Calculated properties

compound, symmetry, case, functional, cell volume per atom [Å³/atom], observed
HfNbB4, P6/mmm, -, WC, 9.5, -
Y₃Ni₁₃B₂, P6/mmm, at 1.5 GPa, PBEsol, 12.2, -
Pb₃Si₃N₈, C2, -, PBEsol, 12.9, -
SrAlSiH, P3m1, -, rVV10, 19.3, -
HfGe₂SiO₈, C2/m, -, SevenNet-0+D3(BJ) (machine-learned potential), 9.8, -
Ga₄AsN₃, P-43m, -, CHGNet 0.3.0 (machine-learned potential), 14.8, -
Bi₅Sb₃, R3m, under uniaxial strain of -1.6% in the [11-20] direction, r2SCAN+D4, 34.1, -
ordered Cd₀.₅Hg₀.₅Te, P3m1, at 4 GPa, r2SCAN, 32.7, -
cubic Laves phase HfV₂, -, -, PET-OMat-S (machine-learned potential), 16.3, volume = 16.80 Å³/atom (diffraction)
RbAuC₂N₂, R-3, +1.6% (0001) biaxial strain, PET-OMat-S (machine-learned potential), 28.1, unstrained RbAuC2N2 (C2/c): volume = 22.07 Å³/atom (diffraction)
wolframite-type magnesium wolframate, -, -3% (010) biaxial strain, PBEsol, 10.6, unstrained MgWO4 (P2/c): volume = 11.00 Å³/atom (diffraction)
TaNb₇C₄N₄, C2, +0.8% (001) biaxial strain, r2SCAN, 11.3, -